Formula & Space group & Functional & Mean atomic volume [A^3/atom] & experiment \\
\hline
BiTlCd4As4 & P2/m & r²SCAN & 25.6 & - \\
Si2BAs & C222 & r²SCAN & 16.2 & - \\
NiSi9 & Cmcm & r²SCAN & 18.8 & - \\
HfSi2N4 & C2/c & r²SCAN & 10.8 & - \\
V6Fe12Ga5Ge & Pmmm & r²SCAN & 12.1 & - \\
GaSnSbSe5 & P-1 & r²SCAN+rVV10 & 26.7 & - \\
Nb5Co3 & P4/mmm & r²SCAN & 15.5 & - \\
alpha-Be3N2 & - & r²SCAN+rVV10 & 6.7 & volume = 6.75 Å³/atom (diffraction) \\